Calculations on K3Na2F5 (I4/mmm) with r2SCAN yield an atomic volume of 16.5 Å3/atom.

Calculations on the Mg-Hg-Ga-Al compound Mg5HgGa3Al (No. 160) (wavelength: 800, thickness: 10) with PBE, for the best-conducting or the mean polarisation yield an E_pl of the lowest plasmon mode (best-conducting or average polarization) of 12.60 eV.

With r2SCAN, we obtain for CeThN2Te (I4mm) an atomic volume of 21.3 Å3/atom.

With r2SCAN, we obtain for the beryllium gallium oxide BeGa2O4 (No. 148) a formation energy from the elements of -2.33 eV per atom.

Calculations on Zr2Hf2CN3 (No. 166) with r2SCAN yield a calculated bandgap energy of 0.00 eV.

With r2SCAN, we obtain for ThBi2O4Te (No. 123) an atomic volume of 18.3 Å3/atom.

With rev-vdW-DF2, we obtain for ZrBr2 (P63/mmc) a crystal density of 5.61 g/cm3 and an energy relative to competing phases of -77 meV atom⁻¹. As measured, ZrBr2 (phase not stated) has a density of 5 g/cm³.

Calculations on LiGaBr4 (P21/c) with r2SCAN+rVV10, averaged at 300 K yield an average effective mass of holes of 4.49 m₀.

Calculations on the La-Rh-Cu-Al compound La5RhCuAl (No. 38) with PBE yield a formation energy from the elements of -0.29 eV per atom.

With r2SCAN, of the electrons alone, we obtain for NbOCl3 (niobium oxytrichloride) (No. 113) a birefringence δ of 0.087 and a refraction index of 1.963.

Calculations on α-hafnium nitride chloride with r2SCAN+D4 yield a static k value of 14.8.

With DD-r2SCANH with spin-orbit coupling, we obtain for the cesium silver oxide Cs3AgO (No. 194) a calculated bandgap energy of 2.84 eV.

With r2SCAN, we obtain for LuAu2ScO4 (P2/m) an ε_∞ of 6.01, a frequency of the lowest-lying optic mode at the zone centre of 37 cm⁻¹ and a max. Gamma-point phonon frequency (incl. LO/TO splitting) of 680 cm⁻¹.

Calculations on HgBi2Se2Br4 (No. 14) with PBEsol yield a formation energy from the elements of -0.52 eV per atom.

Calculations on Cs2P3 (Fmmm) with r2SCAN+rVV10 with independent particles and r2SCAN+rVV10's gap, where absorption reaches 1 per μm yield an optical absorption edge taken at α = 1 μm⁻¹ of 1.41 eV.

Calculations on the rubidium platinum carbide Rb2PtC2 (No. 164) with r2SCAN+rVV10 yield a crystal density of 5.05 g/cm3 and a cohesive energy of 4.77 eV per atom.

Calculations on the zinc hafnium zirconium nitride ZnHfZrN3 (No. 160) with r2SCAN (remark: the magnetic order is undecided) yield a largest local moment of 0.28 μB, a volume magnetization μ_0M of 0.14 T, an absolute DOS spin polarization at E_F of 60 % and a magnetic energy difference ΔE = E_other − E_FM (lowest-energy other order) of 3 meV per magnetic atom.

Calculations on the lithium iron oxide Li3Fe2O5 (No. 12) with r2SCAN yield a crystal density of 4.16 g/cm3 and a cohesive energy of 4.72 eV per atom.

With r2SCAN, we obtain for the potassium yttrium cadmium telluride KYCdTe3 (No. 160) a r2SCAN high-frequency relative permittivity of 6.25.

Calculations on AlTaO4 (aluminum tantalate) (No. 14) with r2SCAN yield an atomic volume of 10.3 Å3/atom. As measured, AlTaO4 (C2/m) has a volume of 11.73 Å³/atom (diffraction).

With r2SCAN, we obtain for the Tm-Pt-Al compound Tm4Pt17Al3 (No. 123) an atomic volume of 16.0 Å3/atom.

With isotropic Eliashberg theory in r2SCAN, we obtain for the platinum zinc germanide PtZnGe (No. 131) a T_c (iso. Eliashberg, r2SCAN) of 3.8 K.

Calculations on the tin niobium selenide SnNbSe2 (No. 187) with r2SCAN yield a spin polarization of the current (negative for minority spin) of 0.0 %.

With r2SCAN, we obtain for CsI3 (cesium triiodide) (No. 62) a crystal density of 4.27 g/cm3, an energy relative to competing phases of -16 meV atom⁻¹ and a cohesive energy of 2.07 eV per atom. As measured, it has a density of 4.47 g/cm³.

Calculations on RbCuCd4As2 (R-3m) with PBE yield a crystal density of 5.78 g/cm3, an energy relative to competing phases of 42 meV atom⁻¹, a cohesive energy of 1.82 eV per atom and an electronic DOS g(E_F) of 0.12 per eV per atom.

Calculations on the zirconium niobium selenide Zr2Nb3Se (No. 129) with r2SCAN yield a magnetic moment of 0.00 Bohr magnetons per atom.

Calculations on NbO3CN (No. 11) with rev-vdW-DF2 yield a crystal density of 3.05 g/cm3 and an energy relative to competing phases of 156 meV atom⁻¹.

With r2SCAN+D4, averaged at 300 K, we obtain for CdGa2Se4 (cadmium gallium selenide) (No. 166) an average effective mass of holes of 1.45 m₀.

With r2SCAN, we obtain for the tantalum molybdenum nickel silicide Ta3MoNi4Si4 (No. 6) a modulus of elasticity in shear of 110 GPa and a Young's modulus of elasticity of 287 GPa.

Calculations on TiRhAs (Pnma) with r2SCAN+rVV10 yield a formation energy from the elements of -0.98 eV per atom.

Calculations on TlNi2S3 (R-3m) (gap: HSE06, wavelength: 589, thickness: 500) with r2SCAN+rVV10 with independent particles and HSE06's gap, where absorption reaches 1 per μm (remark: by direct transitions alone, 0.10 eV above the indirect gap) yield an optical absorption edge taken at α = 1 μm⁻¹ of 1.31 eV.

With r2SCAN+rVV10, we obtain for the lithium silver iodide Li4AgI (No. 166) a formation energy from the elements of -0.44 eV per atom.